Computed values

We ran PET-OMat-S (machine-learned potential) on Cr1 Na1 Se2 (R-3m, no. 166) and found that its V/N is 21.1 Å3/atom. Measurements on it find a volume of 20.50 Å³/atom (300 K, diffraction).

We ran PET-OMat-S (machine-learned potential) on Bi2 Rb2 S1 Sc2 (I4/mmm, no. 139) (remark: doubtful: it includes the strain energy of another functional's geometry) and found that its formation energy per atom is -0.93 eV/atom.

We ran DFT (r2SCAN) on V3 Zn2 (I4/mmm, no. 139) (+1.5% uniaxial strain along [110]) and found that its mean lateral strain ε<sub>lat</sub> is -0.791 %.

We ran DFT (PBEsol) on Al1 Co4 Ti5 (P4/mmm, no. 123) (-2% biaxial strain in the (110) plane) and found that its maximum site-projected spin moment is 0.577 μ_B and its mean biaxial stress (tension positive) is -4.809 GPa.

We ran DFT (PBEsol) on Co1 Ge1 Hf1 (Pnma, no. 62) (+2.4% biaxial strain in the (001) plane) and found that its V/N is 15.0 Å3/atom.

When P<sub>4</sub>S<sub>9</sub> (tetraphosphorus nonasulfide) (P2<sub>1</sub>/c, no. 14) (-1% uniaxial strain along [100]) is calculated with rVV10, the V/N is 24.7 Å3/atom. As measured, unstrained P4S9 (P21/c) has a volume of 25.03 Å³/atom (diffraction).

We ran hybrid DFT (HSE06) on V3WCo2Ge3 (Amm2) and found that its computed bandgap energy is 0.00 eV.

When Au2 Sc2 Zn3 (C2/m, no. 12) is calculated with DFT (LDA), the DOS near E<sub>F</sub> (about ±0.2 eV) is 0.554 states/eV per atom.

We ran r²SCAN+D3(BJ) on C<sub>12</sub>H<sub>12</sub>Br<sub>2</sub>Cl<sub>2</sub>CuN<sub>2</sub> (P-1, no. 2) (+3% biaxial strain in the (001) plane) and found that its magnetization M is 0.03 μ_B/atom.

We ran mBEEF on pyrite-type SiN<sub>2</sub> (-2.4% uniaxial strain along [001]) and found that its effective mass of electrons is 0.65 m0.

We ran DFT (PBEsol) on Cu1 O5 Zn4 (Immm, no. 71) and found that its magnetization M is 0.10 μ_B/atom.

When Zn3FeS4 (I-42m) is calculated with DFT (PBEsol), the V/N is 19.0 Å3/atom.

We ran HSE06+D3 on CO<sub>2</sub> (carbon dioxide) (Pbcn, no. 60) (at 4 GPa) and found that its V/N is 12.0 Å3/atom. As measured, CO2 (Pa-3) at ambient pressure has a volume of 14.82 Å³/atom (150 K, diffraction).

When body-centered cubic elemental tin (at 4.5 GPa) is calculated with DFT (r2SCAN), the V/N is 25.0 Å3/atom. In experiments on Sn (I41/amd) at ambient pressure, the volume is 27.06 Å³/atom (298 K, diffraction).

When Ge1 Ni1 Pr1 Rh1 Sb1 (P4/nmm, no. 129) is calculated with PBEsol+SOC, the magnetization M is 0.43 μ_B/atom.

When Cl1 I1 P1 Sb1 Sr4 (P-1, no. 2) (P-1 order) is calculated with DFT (r2SCAN), the effective mass of electrons is 0.42 m0.